First-principles data

formula, symmetry, case, method, average volume per atom [Å^3/atom], observed
GaScN2, R-3m, -, DFT (PBEsol), 10, -
Mo3Ag, Pm-3m, -, DFT (PBE), 16, -
Al3AgPtRh, P4mm, -, DFT (PBE), 15, -
InScN2, P4/mmm, -, DFT (r2SCAN), 12, -
zincblende SiGe, -, -, DFT (r2SCAN), 21, -
griceite (lithium fluoride), -, -, PBE+D3(BJ), 8, volume = 8.17 Å³/atom (diffraction)
B1 calcium telluride, -, at 4 GPa, DFT (PBEsol), 29, CaTe (Fm-3m) at ambient pressure: volume = 31.93 Å³/atom (diffraction)
RuMoSi, F-43m, -, DFT (r2SCAN), 16, -